Computed values

crystal	method	ρ(300 K) [μΩ cm]	experiment
hexagonal antiperovskite NaBa3N	r2SCAN	38.0	resistivity 240 μΩ cm (293 K, ideal resistivity)